Computed values

LAK gives α-Sn (Fd-3m) a bulk modulus K of 36 GPa. In the lab, it shows a bulk modulus of 43 GPa (diamond cubic (alpha)).
PET-OMat-S (machine-learned potential) gives tetragonal Ga$_{4}$AlP$_{2}$As$_{3}$ (I$\bar{4}$m2, #119) a bulk modulus K of 66 GPa.
DFT-PBEsol predicts that tetragonal Ba$_{2}$Sb (I4/mmm, #139) has a bulk modulus K of 25 GPa.
PET-MAD-S 1.6 (machine-learned potential) predicts that tetragonal MgAg$_{2}$GeTe$_{4}$ (I$\bar{4}$, #82) has a bulk modulus K of 42 GPa.
Stillinger-Weber (force field) predicts that Cd2HgZnSe4 (P3m1) has a bulk modulus K of 56 GPa.
PET-MAD-S 1.6 (machine-learned potential) predicts that rhombohedral BeSnAs$_{2}$ (R3m, #160) has a bulk modulus K of 62 GPa.
DFT-PBEsol gives RhMn (Pm-3m) a bulk modulus K of 207 GPa.
DFT-PBE gives tetragonal Mg$_{3}$Cu$_{2}$O$_{5}$ (I4/mmm, #139) a bulk modulus K of 153 GPa.
Stillinger-Weber (force field) predicts that orthorhombic CdHgSTe (Pmm2, #25) has a bulk modulus K of 50 GPa.
DFT (LDA) predicts that cubic Sc$_{3}$AlGe (Pm$\bar{3}$m, #221) has a bulk modulus K of 69 GPa.
DFT-PBE gives rhombohedral CsScPBr (R3m, #160) a bulk modulus K of 31 GPa.
DFT-PBE predicts that diamond cubic Pb has a bulk modulus K of 26 GPa. Experimentally, Pb (cubic, Fm-3m) has a bulk modulus of 44.7 GPa (300 K).
PET-OMat-S (machine-learned potential) predicts that zincblende MgSe has a bulk modulus K of 45 GPa. Experimentally, MgSe (Fm-3m) has a bulk modulus of 62.8 GPa (powder, energy-dispersive X-ray diffraction under pressure).
PET-OMat-S (machine-learned potential) predicts that orthorhombic Zr$_{3}$VN (Cmcm, #63) has a bulk modulus K of 121 GPa.
MACE-MPA-0 (machine-learned potential) gives monoclinic Co$_{2}$PtCu (Cm, #8) a bulk modulus K of 192 GPa.
PET-OMat-S (machine-learned potential) gives B1 ScN a bulk modulus K of 196 GPa. Experiment gives it a bulk modulus of 221 GPa (powder, synchrotron XRD in a diamond anvil cell to 53.9 GPa).
PET-OMat-S (machine-learned potential) gives zinc-blende Sn$_{0.5}$Ge$_{0.5}$ a bulk modulus K of 43 GPa.
PET-OMat-S (machine-learned potential) predicts that AlCa₂NbS₆ (R3) has a bulk modulus K of 44 GPa.
SevenNet-l3i5 (machine-learned potential) predicts that orthorhombic MnCoIr (Imma, #74) (remark: not the ground state) has a bulk modulus K of 160 GPa.
PET-OMat-S (machine-learned potential) gives matlockite-type BaFCl (P4/nmm, #129) a bulk modulus K of 40 GPa. As measured, it has a bulk modulus of 62 GPa.
SevenNet-0 (machine-learned potential) predicts that antiperovskite Cr$_{3}$GaN (Pm$\bar{3}$m, #221) has a bulk modulus K of 224 GPa.
PET-OMAD-S (machine-learned potential) gives InGa2As2Bi (P3m1) a bulk modulus K of 50 GPa.
PET-OMat-S (machine-learned potential) gives trigonal Mg$_{6}$S$_{5}$Te (P3m1, #156) a bulk modulus K of 50 GPa.
MACE-MPA-0 (machine-learned potential) gives cubic Ti$_{3}$AlSi (Pm$\bar{3}$m, #221) a bulk modulus K of 98 GPa.
SevenNet-l3i5 (machine-learned potential) gives HfSiO4 (F-43m) a bulk modulus K of 107 GPa.
MACE-MPA-0 (machine-learned potential) predicts that rhombohedral ordered InP$_{0.25}$As$_{0.75}$ (R3m, #160) has a bulk modulus K of 56 GPa.
DFT-PBEsol predicts that Cu3Au-type Pt$_{3}$Sn has a bulk modulus K of 232 GPa.
PET-OMat-S (machine-learned potential) gives tetragonal PdNiAl$_{4}$ (P4/mmm, #123) a bulk modulus K of 110 GPa.
DFT-PBEsol predicts that trigonal CdMg$_{2}$Bi$_{2}$ (P$\bar{3}$m1, #164) has a bulk modulus K of 41 GPa.
SevenNet-0 (machine-learned potential) gives monoclinic ordered Mg$_{0.75}$Hg$_{0.25}$O (P2/m, #10) a bulk modulus K of 146 GPa.
PET-OMat-S (machine-learned potential) gives orthorhombic ordered Sn$_{0.375}$Si$_{0.625}$ (Cmm2, #35) a bulk modulus K of 60 GPa.
DFT-PBEsol gives cubic LiPt$_{7}$ (Fm$\bar{3}$m, #225) a bulk modulus K of 256 GPa.